DFT results

Within r2SCAN+rVV10, InMg₂LiTe₄ in #31 is found to have a net magnetization of 0.0 μB per atom.

LiMn2VO6 in R3 was studied in r2SCAN+U, where its theoretical density equals 4.65 g/cm3 and its formation energy with respect to competing phases equals 78 meV per atom.

Within GGA-PBE, zirconium disilicide in #70 is found to have a shear modulus G of 96 GPa and an elastic modulus (E) of 231 GPa. Measurements on ZrSi2 (Cmcm) find a Young's modulus of 234.8 GPa (ceramic, 293 K, hot pressed, grain size 20-30 um).

FeLu₂Li₂O₅ in #12 was studied in r2SCAN+U, where its V/N equals 11 Å3/atom.

KN3 in P4/mmm was studied in GGA-PBEsol, where its ΔE_f equals -0.2 eV atom⁻¹. In experiments on KN3 (I4/mcm), the formation enthalpy is -1.4 kJ/mol (298 K).

Within r²SCAN, cadmium indate in #91 (spin-restricted) is found to have a ΔE_f of -1.6 eV atom⁻¹.

Within r2SCAN+U, VRuO₂F₆ in #7 is found to have a net magnetization of 0.0 μB per atom.

Within r2SCAN+rVV10, SnNa₂GeSe₄ in #10 is found to have a net magnetization of 0.0 μB per atom.

Within r2SCAN+rVV10, Ruddlesden–Popper Ti₃La₂Li₂O₁₀ is found to have a shear modulus G of 81 GPa and an elastic modulus (E) of 201 GPa.

SnCuPd in #62 was studied in r²SCAN, where its ΔE_f equals -0.2 eV atom⁻¹.

NpCuRbS₃ in #63 was studied in r²SCAN, where its V/N equals 25 Å3/atom. As measured, it has a volume of 24.26 Å³/atom (100 K, diffraction).

zinc blende ZnSe was studied in r2SCAN with spin-orbit coupling, where its split-off energy Δ_0 at the VBM in r²SCAN equals 0.372 eV, its r²SCAN spin-splitting energy ΔE at the VBM equals 0.000 meV, its conduction-band-edge spin splitting calculated with r²SCAN equals 0.000 meV, its CBM Rashba splitting parameter calculated with r²SCAN equals 0.00 eV Å and its valley splitting at the valence band maximum (r2SCAN) equals 0.000 meV.

lead sulfite in #62 was studied in HSE06, where its calculated minimum vertical gap between the valence and conduction bands equals 5.05 eV.

Within r2SCAN+U, KMn5O10 in I4/m is found to have a V/N of 11 Å3/atom.

Within constrained RPA (on r2SCAN's bands without spin), VBr2 in P-3m1 (bands: r2scan) is found to have an on-site Coulomb repulsion U in the frontier d bands from constrained RPA of 4.0 eV, an on-site exchange interaction J of the frontier d bands in the constrained random-phase approximation of 0.44 eV, a U/W for the frontier d manifold in the constrained random-phase approximation of 3.38 and an ion-to-ion electron-transfer cost over the orbitals' spread due to hopping of 3.59.

Cs3V4F12 in R3m was studied in r2SCAN+U (remark: the magnetic order is undecided), where its net magnetization equals 0.0 μB per atom.

B3 zinc oxide was studied in HSE06, where its calculated minimum vertical gap between the valence and conduction bands equals 2.41 eV. Experiment gives ZnO (F-43m) a band gap of 3.27 eV (zinc blende).

SnMnO₄ in #13 was studied in r2SCAN+rVV10, where its net magnetization equals 0.0 μB per atom.

silica in #217 was studied in GGA-PBE, where its V/N equals 19 Å3/atom. Measurements on SiO2 (P3221) find a volume of 12.55 Å³/atom (diffraction).

Within r²SCAN, Ba2PrTaO6 in C2/m is found to have a theoretical density of 7.17 g/cm3 and a formation energy with respect to competing phases of -39 meV per atom.

Within r²SCAN, AuCu₂KF₈ in #12 is found to have a net magnetization of 0.0 μB per atom.

PdMg₂P in #225 was studied in r²SCAN, where its net magnetization equals 0.0 μB per atom.

Within r2SCAN+U, WHfRa₂O₆ in #127 is found to have a V/N of 15 Å3/atom.

Within r²SCAN, NiFeF6 in R-3 is found to have a V/N of 12 Å3/atom.